First-principles data

formula, symmetry, case, method, remark, result, experiment
trigonal titanium niobium carbide TiNbC, "P3m1, no. 156", -, r²SCAN, -, "bulk resistivity × MFP, basal plane 8.270 10⁻¹⁶ Ω m²; product of resistivity and electron mean free path along the c direction 8.669 10⁻¹⁶ Ω m²", -
cubic TiSiO4, "F-43m, no. 216", -, PBEsol, -, Hill-averaged shear modulus GH 25.58 GPa; E_VRH 71.49 GPa; Poisson's ratio νH in the Hill approximation 0.397; aggregate compressional wave velocity VP 8.935 km/s; vt (polycrystal) 3.689 km/s, -
tetragonal zirconium nickel silicide ZrNi2Si2, "I4/mmm, no. 139", -, r²SCAN, doubtful: it includes the strain energy of another functional's geometry, formation enthalpy -0.85 eV/atom, -
alpha-Ti, -, "biaxially strained by +3% in the (0001) plane, cell otherwise fixed", revPBE, -, density of states within about 0.2 eV of the Fermi energy 1.101 states/eV per atom; Fermi velocity averaged over the Fermi surface 2.714 10⁵ m/s, -
rhombohedral rubidium yttrium sulfide RbYS2, "R-3m, no. 166", (0001)-plane biaxial strain: -0.8%, PBEsol, -, unit cell dimension a 3.986 Å; c lattice constant 22.78 Å; ρ 3.790 g/cc; average nearest-neighbor distance ⟨dNN⟩ 2.868 Å; minimum first-shell coordination distance d_min of S 2.735 Å; maximum first-shell bond length around sulfur 2.735 Å, unstrained RbYS2 (R-3m): a = 4.044 Å (X-ray diffraction)
tetragonal Ti-Ru-Al compound TiRuAl, "I4mm, no. 107", -, MACE-MPA-0 (machine-learned potential), -, bulk modulus B0 148 GPa, -
monoclinic yttrium indium copper oxide YIn2Cu3O6, "C2/m, no. 12", -, PET-OMAD-S (machine-learned potential), -, Hill-averaged shear modulus GH 31.27 GPa; E_VRH 86.74 GPa; maximum phonon frequency at Γ (simulation cell) 655.6 1/cm; enthalpy of mixing ΔH_mix from the R-3m end members YCuO2 and InCuO2 23.49 meV per atom; Poisson's ratio νH in the Hill approximation 0.387; aggregate compressional wave velocity VP 5.351 km/s, -
fluorite CdF2, "Fm-3m, no. 225", -, LDA, -, theoretical band-gap energy 2.94 eV, band gap = 8.0 eV (approximate value)